Q: What does HSE06 give for RuIn3 [P42/mnm] (+2.4% uniaxial strain along [110], other dimensions held)?
A: The calculated lowest direct band-gap energy E_dir is 1.004 eV.

Task: estimate the GW (G0W0 from PBE) result for tetragonal ordered Mg0.5Hg0.5S [No. 115] (under an applied pressure of 4 GPa).
Answer: calculated lowest direct band-gap energy E_dir 2.233 eV

Q: What does HSE06 give for monoclinic LaHS2 [No. 11] (-3% [100] uniaxial strain)?
A: The calculated lowest direct band-gap energy E_dir is 3.455 eV, the E(ε) − E(0) is 3.922 meV/atom and the uniaxial tensile stress (negative in compression) is -1.830 GPa.

Q: What does HSE06 give for Mg3CdO4 [R-3m] (on the lattice of Mg3ZnO4)?
A: The calculated lowest direct band-gap energy E_dir is 4.570 eV.

Q: What does DD-RSH-CAM give for tetragonal KCaAs [No. 129] (fixed KCaP cell)?
A: The calculated lowest direct band-gap energy E_dir is 2.834 eV.

Task: estimate the HISS result for AuCuF6 [R-3].
Answer: calculated lowest direct band-gap energy E_dir 1.375 eV

Task: estimate the LDA result for cubic AlNbO4 [No. 216].
Answer: calculated lowest direct band-gap energy E_dir 5.031 eV

As measured, unstrained BAs (F-43m) has a smallest direct gap of 4.12 eV (298 K, ellipsometry).
Task: estimate the PBEsol result for cubic BAs [F-43m] (+2% biaxial strain in the (110) plane).
Answer: calculated lowest direct band-gap energy E_dir 2.843 eV

Task: estimate the HSE12 result for CaBi2SnO6 [R3] (-0.5% uniaxial strain along [11-20]).
Answer: calculated lowest direct band-gap energy E_dir 4.790 eV, E(ε) − E(0) 0.092 meV/atom and uniaxial tensile stress (negative in compression) -0.423 GPa

In experiments on unstrained AlSb (F-43m), the smallest direct gap is 2.2 eV (Gamma-point gap).
Task: estimate the GW (G0W0 from r²SCAN) result for zinc-blende AlSb (+0.75% [110]/[001] shear strain).
Answer: calculated lowest direct band-gap energy E_dir 2.501 eV

Q: What does r²SCAN+SOC give for tetragonal BSi2As [No. 122]?
A: The calculated lowest direct band-gap energy E_dir is 0.223 eV.

Task: estimate the PBEsol result for monoclinic MgPb2SnSe4 [No. 12].
Answer: calculated lowest direct band-gap energy E_dir 0.407 eV

Q: What does DD-r²SCANH give for tetragonal Sr3Ga2O6 [No. 139]?
A: The calculated lowest direct band-gap energy E_dir is 4.746 eV.

Task: estimate the HSE06 result for orthorhombic Mg4N2Se [No. 63].
Answer: calculated lowest direct band-gap energy E_dir 2.038 eV

Task: estimate the LDA result for monoclinic Ba2LaNbO6 [No. 12] (+2% strain along [100], no Poisson relaxation).
Answer: calculated lowest direct band-gap energy E_dir 3.143 eV

Q: What does HSE06 give for cubic Li2TiF6 [No. 225]?
A: The calculated lowest direct band-gap energy E_dir is 7.205 eV and the median of the energy distribution of optical transitions is 11.55 eV.

As measured, Cu2CdSnS4 (I-42m) has a band gap of 1.39 eV (tetragonal).
Task: estimate the B1WC result for stannite Cu2CdSnS4 [No. 121].
Answer: calculated lowest direct band-gap energy E_dir 1.105 eV

Q: What does DD-r²SCANH give for rhombohedral ordered CdS0.2Se0.2Te0.6 [No. 160] (+0.8% [0001] uniaxial strain)?
A: The calculated lowest direct band-gap energy E_dir is 1.263 eV.

In the lab, ZnS (β, F-43m) shows a band gap of 3.6 eV (0 K).
Q: What does HSE06 give for 10H-ZnS?
A: The calculated lowest direct band-gap energy E_dir is 3.398 eV.

Experimentally, unstrained SiC (cubic, F-43m) has a smallest direct gap of 6.0 eV (300 K).
Task: estimate the HSE06 result for beta-SiC (biaxially strained by +0.5% in the (111) plane).
Answer: calculated lowest direct band-gap energy E_dir 5.730 eV

Task: estimate the LC-ωPBE result for Li2CaI4 [C2/m].
Answer: calculated lowest direct band-gap energy E_dir 9.943 eV, G_Hill 6.23 GPa, aggregate Young's modulus Y (VRH) 16.03 GPa, VRH Poisson's ratio 0.286, longitudinal wave velocity of the polycrystalline aggregate 2.385 km s⁻¹ and polycrystalline transverse sound velocity 1.305 km s⁻¹

Q: What does HSE06 give for rhombohedral ordered Mg0.2Cd0.4Hg0.4S [No. 160]?
A: The calculated lowest direct band-gap energy E_dir is 1.430 eV.

Experimentally, MgCl2 (R-3m) has a band gap of 7.5 eV (estimated from Cl K X-ray emission and absorption spectra).
Task: estimate the HSE06+D3(BJ) result for α-MgCl2 [No. 166].
Answer: calculated lowest direct band-gap energy E_dir 7.032 eV

Q: What does vdW-DF3-opt1 give for monoclinic ordered ZnSe0.6S0.2Te0.2 [No. 8] (biaxially strained by +2% in the (001) plane)?
A: The calculated lowest direct band-gap energy E_dir is 0.875 eV.